Simulation summary

We ran PBEsol on InP (-2.4% uniaxial strain along [111]) and found that its bulk elastic modulus is 70 GPa. When unstrained InP (cubic, F-43m) is measured, the bulk modulus is 71 GPa.
When AlB2-type TaB2 (space group P6/mmm) is calculated with PET-OMAD-S (machine-learned potential), the bulk elastic modulus is 268 GPa. In the lab, it shows a bulk modulus of 336.3 GPa (AlB2-type hexagonal, powder, equation of state from high-pressure X-ray diffraction).